Computed values

Crystal  Symmetry  Case  Theory  Remark  Result  measured
ZrS2  C2/m  -  PET-OMAD-S (machine-learned potential)  -  shear modulus (VRH average) 31.83 GPa; VRH Young's modulus 79.51 GPa; Voigt-Reuss-Hill Poisson ratio ν_VRH 0.249; longitudinal sound speed in the polycrystalline material 4.944 km/s; shear sound speed (polycrystalline) 2.858 km/s; ΘD (elastic) 336.8 K  -
alpha-arsenic telluride  -  biaxially strained by +2% in the (001) plane  DFT (LDA)  -  cell volume per atom 27.3 Å^3/atom  unstrained As2Te3 (C2/m): volume = 28.45 Å³/atom (diffraction)
Ca1 P2 Pd1 Rh1  #119  -  WC  -  formation energy from the elements -0.97 eV atom⁻¹  -
Ga4PSb3  P-4m2  -  HSE12s  -  calculated Eg (direct) 0.865 eV  -
S5 Sn2  #12  -  r2SCAN+SOC  doubtful: it includes the strain energy of another functional's geometry  formation energy from the elements -0.04 eV atom⁻¹  -
Ga2 Ni1 Pd1  #123  -  DFT-r2SCAN  -  a 2.941 angstrom; c-axis length 6.103 angstrom; calculated density 9.580 g/cc; mean NN distance 2.541 angstrom  -
Hg4 S3 Se3 Zn2  #156  biaxially strained by -2.25% in the (0001) plane  Stillinger-Weber (force field)  without LO-TO splitting  maximum zone-center phonon frequency (no LO-TO splitting) 429 1/cm  -
ScNi3Al4  Im-3m  -  DFT-PBEsol  -  formation energy from the elements -0.32 eV atom⁻¹  -
Ag3 N1 Pd1  #221  -  r2SCAN+rVV10  -  cell volume per atom 15.1 Å^3/atom  -
F6 Ta1 Tl1  #166  -  PET-MAD-S 1.6 (machine-learned potential)  -  formation energy from the elements -3.23 eV atom⁻¹  -
Cl2 Cu1 K1  #122  biaxially strained by -0.75% in the (001) plane  DFT-PBEsol  without LO-TO splitting  maximum zone-center phonon frequency (no LO-TO splitting) 275 1/cm  -
Ca1 Rh4 Sn4 Sr1  #65  -  r2SCAN+rVV10  -  formation energy from the elements -0.66 eV atom⁻¹  -
As2 Na2 Th1  #164  -  vdW-DF-cx  doubtful  hole effective mass (harmonic mean over directions) 0.942 m0  -
Fe1 Ga5 Sc1  #123  -  DFT-HSE06  -  calculated energy band gap 0.00 eV  -
Cd1 F6 Pb1  #148  -  DFT-PBEsol  without LO-TO splitting  maximum zone-center phonon frequency (no LO-TO splitting) 521 1/cm  -
C40 chromium disilicide  -  [0001] axis strained uniaxially by -1.2%  MS1  -  calculated Eg (direct) 0.994 eV  unstrained CrSi2 (P6222): smallest direct gap = 0.67 eV (optical absorption)